First-principles data

Calculations on CsErS₂ [R3̄m] with HSE06 yield a volume per atom of 28.7 Å^3/atom.
Calculations on CdZnS₂ [R3m] (uniaxial [0001] strain of -0.8%) with Stillinger-Weber (force field) yield a volume per atom of 22.1 Å^3/atom.
With r2SCAN+D3(BJ), we obtain for NaLi3Se2 [P-4m2] a volume per atom of 19.6 Å^3/atom.
Calculations on MgNi₃S₄ [P4̄3m] with HSE06 yield a volume per atom of 16.9 Å^3/atom.
With revTPSS, we obtain for Zr₃MnO [Pm3̄m] a volume per atom of 17.2 Å^3/atom.
With HSE06, we obtain for SrCa₂Zn₂ [Cmmm] a volume per atom of 33.0 Å^3/atom.
With HSE06, we obtain for AuZnIn [F4̄3m] a volume per atom of 21.2 Å^3/atom.
With HSE06, we obtain for α-Ti [P63/mmc] a volume per atom of 17.1 Å^3/atom. Measurements on Ti (P63/mmc) find a volume of 17.66 Å³/atom (diffraction).
With r²SCAN, we obtain for RuSi [Pnma] a volume per atom of 13.4 Å^3/atom.
Calculations on Mg₂Zn₃ [R3̄m] with PBEsol yield a volume per atom of 17.3 Å^3/atom.
With LDA, we obtain for TiSe₂ [Pbcn] a volume per atom of 20.4 Å^3/atom. Experiment gives TiSe2 (P-3m1) a volume of 21.60 Å³/atom (diffraction).
Calculations on Cu₂HgGeS₃Te [Cm] with HSE12s yield a volume per atom of 22.3 Å^3/atom.
With PET-OMAD-S (machine-learned potential), we obtain for Ti₃Pt₃Ge₂C [I4̄m2] a volume per atom of 16.2 Å^3/atom.
With PET-MAD-S 1.6 (machine-learned potential), we obtain for InAl₃P₂Sb₂ [Cm] a volume per atom of 26.0 Å^3/atom.
Calculations on 3R-MoTe₂ with r2SCAN+rVV10 yield a volume per atom of 25.8 Å^3/atom. In the lab, MoTe2 (P63/mmc) shows a volume of 24.96 Å³/atom (diffraction).
Calculations on TiCrIr₆ [P4/mmm] with PET-OMat-S (machine-learned potential) yield a volume per atom of 14.2 Å^3/atom.
Calculations on Ti₄Ni₄In₂BiSb [I4̄] with PET-OMat-S+D3(BJ) (machine-learned potential) yield a volume per atom of 17.1 Å^3/atom.
With r²SCAN, we obtain for ZrFeRhGa [F4̄3m] a volume per atom of 14.6 Å^3/atom.
Calculations on LaLuS₂F₂ [C2/m] with PET-MAD-S 1.6 (machine-learned potential) yield a volume per atom of 17.8 Å^3/atom.
Calculations on Mg₂AgAlSe₄ [I4̄2m] with BEEF-vdW yield a volume per atom of 26.5 Å^3/atom.
With SOGGA11, we obtain for Ru₂PtCuAl₂ [C2] a volume per atom of 14.0 Å^3/atom.
Calculations on BaZnGe [Cmcm] with PBEsol yield a volume per atom of 26.6 Å^3/atom. Experiment gives BaZnGe (P63/mmc) a volume of 27.68 Å³/atom (diffraction).
Calculations on L12 Pt₃In [Pm3̄m] (uniaxial [111] strain of +1.5%) with optB88-vdW yield a volume per atom of 16.9 Å^3/atom. In the lab, unstrained Pt3In (Pm-3m) shows a volume of 15.86 Å³/atom (diffraction).
With LDA, we obtain for TaVMoRu [F4̄3m] a volume per atom of 14.4 Å^3/atom.